DFT results

[HSE] BaMn2As2 (barium manganese arsenide) in I4/mmm: largest single-site spin moment (m_max) = 3.940 μB; vs experiment: ordered moment 3.88 μB (tetragonal ThCr2Si2-type, for Mn, 10 K, neutron powder diffraction)
[MEAM (force field)] MnFe in P4/mmm: lowest zone-center optical phonon frequency (negative if imaginary) = 135.4 cm-1
[GGA-PBE] CoMoSi4 in Cmmm: enthalpy of formation = -0.18 eV/atom
[HSE03] Bi2RuFeO6 in C2/m, at 4.5 GPa: theoretical bandgap energy = 0.00 eV
[GW (G0W0 from PBE)] K2SeBr6 (potassium hexabromoselenate) in Fm-3m, at 2 GPa: theoretical bandgap energy = 2.18 eV
[GGA-PBE] LuYAl2O6 in R32, under biaxial strain of +2% in the (0001) plane: V/N = 10.5 Å^3/atom
[CHGNet 0.3.0 (machine-learned potential)] Ta2TiC3 in P-3m1, [0001] axis strained uniaxially by -3.6%: elastic strain energy = 8.697 meV atom⁻¹, uniaxial stress (+ tensile, − compressive) = -7.089 GPa
[GGA-PBE] NbTi5O12 in C2/m, under biaxial strain of -0.8% in the (001) plane (remark: doubtful: the average over energy may be far from the value at the Fermi level itself, and can even change the other way): N(E) within ~0.4 eV of EF = 0.276 states/eV per atom
[r²SCAN] Fe3AsO7 in R3m: magnetization M = 0.00 Bohr magnetons per atom
[r²SCAN] SbVS4 in P3m1 (remark: doubtful: it includes the strain energy of another functional's geometry): enthalpy of formation = -0.49 eV/atom
[GGA-PBE] tetragonal InTe in I4/mcm, at 6 GPa: V/N = 27.7 Å^3/atom; vs experiment: InTe (Fm-3m) at ambient pressure: volume 29.22 Å³/atom (diffraction)
[PBE0@PBE] 14H-silicon carbide: theoretical direct band gap = 4.595 eV; vs experiment: SiC (3C, F-43m): smallest direct gap 6.0 eV (298 K)
[DFT-LDA] HfZrW2Mo2 in Imm2: N(E) within ~0.2 eV of EF = 0.477 states/eV per atom
[GGA-PBEsol] Co5Cu in P-62m, +3.6% strain along [1-100], no Poisson relaxation: N(E) within ~0.2 eV of EF = 0.771 states/eV per atom, DOS spin polarization near EF = -60.00 %, largest single-site spin moment (m_max) = 1.722 μB, elastic strain energy = 12.97 meV atom⁻¹
[GGA-PBE] cubic cesium lead bromide in Pm-3m, [110] axis strained uniaxially by +1%: theoretical direct band gap = 1.712 eV
[PET-OMat-S (machine-learned potential)] VO2 (vanadium dioxide) in Fm-3m (remark: without LO-TO splitting): highest Γ-point phonon frequency = 542 cm-1; vs experiment: VO2 (low-temperature phase, P21/c): highest zone-centre phonon 710 cm⁻¹ (infrared-active, E perpendicular to a_m, infrared spectroscopy)
[GGA-PBE] Mn3Co3Sn2 in Amm2, under biaxial strain of -3% in the (001) plane: lattice parameter a = 4.195 Å, lattice parameter b = 5.369 Å, lattice parameter c = 9.511 Å, theoretical density = 8.977 g/cm3, average nearest-neighbor distance = 2.515 Å, shortest Co–neighbor distance in the first coordination shell = 2.462 Å
[PET-MAD-S 1.6 (machine-learned potential)] W3Mo3PtAg in Pmmm: enthalpy of formation = 0.32 eV/atom
[AM05] Ta3VO10 in Amm2: V/N = 16.5 Å^3/atom
[r²SCAN] FeCl2 (ferrous chloride), 2D slab: WF = 5.44 eV
[PBE+D3(BJ)] CuCl (copper(I) chloride) in P4/nmm: V/N = 18.2 Å^3/atom; vs experiment: CuCl (P63mc): volume 21.25 Å³/atom (diffraction)
[PBE0@PBE] CaMg2N2 (calcium magnesium nitride) in P-3m1: theoretical bandgap energy = 3.75 eV; vs experiment: band gap 3.25 eV (powder, optical reflectance)
[SCAN] HfMo4CN4 in Imm2: N(E) within ~0.2 eV of EF = 0.464 states/eV per atom
[r²SCAN0] B3P2Sb in Imm2: theoretical direct band gap = 2.276 eV